DFT results

* ZnGeO3 ilmenite: rigid-ion Morse (force field) average volume per atom 9.7 Å^3/atom
* gamma-ZrH [P42/mmc]: PBEsol average volume per atom 12.7 Å^3/atom [measured: volume 13.01 Å³/atom (diffraction)]
* Sn2Ni3CoY4 [Cm]: PET-OMat-S (machine-learned potential) (remark: doubtful: it relaxed to a cell whose proportions differ from the given one's by over 8%) average volume per atom 20.2 Å^3/atom
* Sn3IrLa [I4mm]: PET-OMAD-S (machine-learned potential) average volume per atom 24.6 Å^3/atom